ZrTa2NbN4 (P2/m)
functional: r2SCAN+rVV10
average volume per atom: 11.0 Å^3/atom

zinc-blende gallium nitride (F-43m)
functional: Tersoff (force field)
energy difference ΔE with respect to the wurtzite phase: 0.00 meV per atom

MgZn3S2Se2 (P3m1)
functional: PBE
cell length a: 3.989 Å
lattice parameter c: 13.12 Å
ρ: 4.066 g cm⁻³
mean nearest-neighbor separation: 2.427 Å

WRe3O12 (Pmm2)
functional: vdW-DF-cx
remark: doubtful
near-Fermi-level density of states (DOS, window half-width ≈ 0.4 eV): 0.346 states/eV per atom

HfTi3N4 (Cmmm), +1% biaxial strain in the (001) plane
functional: LDA (VWN)
near-Fermi-level density of states (DOS, window half-width ≈ 0.2 eV): 0.432 states/eV per atom

zinc-blende cadmium selenide (F-43m)
functional: optB86b-vdW
GH: 13.55 GPa
Young's modulus (Voigt–Reuss–Hill average): 37.23 GPa
elastic constant C11: 59.16 GPa
elastic constant C12: 44.19 GPa
elastic constant C44: 20.15 GPa
experimental value: CdSe (F-43m): Young's modulus = 53 GPa (film, on GaSb (211)B substrate, nanoindentation); CdSe (P63mc): shear modulus = 15.3 GPa

HfZrTiSe6, sheet
functional: LDA
remark: doubtful: it includes the strain energy of another functional's geometry
formation energy: -1.18 eV atom⁻¹

YTiCoNi (Pmc2_1)
functional: PW91
remark: doubtful: it includes the strain energy of another functional's geometry
formation energy: -0.23 eV atom⁻¹

Pd4GeSi (Pmmn), at 4 GPa
functional: r2SCAN
near-Fermi-level density of states (DOS, window half-width ≈ 0.4 eV): 0.410 states/eV per atom

Au3AsS3 (R3m)
functional: r2SCAN
me*: 0.27 mₑ

Ge2ZrTiO6 (P4/mmm), at 8 GPa
functional: LDA
average volume per atom: 11.8 Å^3/atom

SnGe2Se3 (P3m1)
functional: PET-MAD-S 1.6 (machine-learned potential)
remark: doubtful: it relaxed to a cell whose proportions differ from the given one's by over 8%
average volume per atom: 25.3 Å^3/atom

CdSnO2 (P4/nmm)
functional: PBE+D3(BJ)
formation energy: -1.04 eV atom⁻¹

TiPtSe2Te2 (Pm)
functional: optB88-vdW
remark: doubtful
near-Fermi-level density of states (DOS, window half-width ≈ 0.2 eV): 0.171 states/eV per atom

Ga3AlN4 (R-3m), +1.5% biaxial strain in the (0001) plane, other dimensions held
functional: PBE
computed minimum direct band gap: 1.171 eV
experimental value: Ga3AlN4 (alloy, P63mc): band gap = 3.95 eV (film, 106 nm, 300 K, spectroscopic ellipsometry)

Cu2InGaTe4 (I-4)
functional: rSCAN
remark: doubtful: it includes the strain energy of another functional's geometry
formation energy: -0.36 eV atom⁻¹